Computed values

* C15 TaV2 (Fd-3m): r2SCAN+rVV10 ΔE$_f$ -0.12 eV/atom
* NH$_4$Cl phase III: optB88-vdW calculated direct gap E$_g$^dir 5.09 eV
* zircon-type HoVO$_4$: LAK K$_0$ 143 GPa [experimental value: bulk modulus 143 GPa (powder, high-pressure X-ray diffraction in argon)]
* beta-CdTeO$_3$: r²SCAN lattice parameter a 7.491 Å, b-axis lattice constant 14.557 Å, unit-cell parameter c 11.071 Å [experimental value: a = 7.458, b = 14.522, c = 11.046 Å (293 K, diffraction, on the paper's own axes)]
* chalcopyrite CuGaSe2 (I-42d): OFR2 calculated direct gap E$_g$^dir 0.32 eV [experimental value: band gap 1.7 eV (chalcopyrite, 298 K)]
* Ca$_{12}$Al$_{14}$O$_{33}$ (I-4): r2SCAN0 highest Γ-point phonon frequency including LO-TO splitting 959 cm-1
* TlCuSe2 (I-42d): r2SCANh ΔE$_f$ -0.34 eV/atom [experimental value: formation enthalpy -97.91 kJ/mol (298 K, EMF with Cu4RbCl3I2 solid electrolyte)]
* NaYbP$_2$S$_6$ (P-1): MS2 average volume per atom 22.5 Å^3/atom
* W$_5$B$_{21}$ (P6$_3$/m): r²SCAN cohesive energy per atom 6.74 eV/atom
* InPS$_4$ (I-4), on the r2SCAN structure: r2SCAN0 calculated direct gap E$_g$^dir 4.58 eV [experimental value: band gap 3.44 eV]
* L21 Ni$_2$HfAl: r2SCAN-L average volume per atom 13.9 Å^3/atom
* delafossite CuGaO$_2$: revPBE+D3 average volume per atom 11.1 Å^3/atom [experimental value: volume 11.32 Å³/atom (diffraction)]